Compound	Symmetry	Functional	Theoretical smallest valence-to-conduction band gap at the same k-point [eV]	experimental value
BiBrSe	P21/m	DFT-LDA	1.165	BiBrSe (Pnma): smallest direct gap 1.54 eV (film, room-temperature photoluminescence peak)